DFT results

According to DFT-LDA, alpha-OSn has an average volume per atom of 16.9 Å³ per atom. In the lab, OSn (P4/nmm) shows a volume of 17.46 Å³/atom (diffraction). At the PET-OMAD-S+D3(BJ) (machine-learned potential) level, SSe₂ [C2, No. 5] (-1% biaxial strain in the (001) plane) (remark: doubtful: it relaxed to a cell whose proportions differ from the given one's by over 8%) shows an average volume per atom of 21.1 Å³ per atom.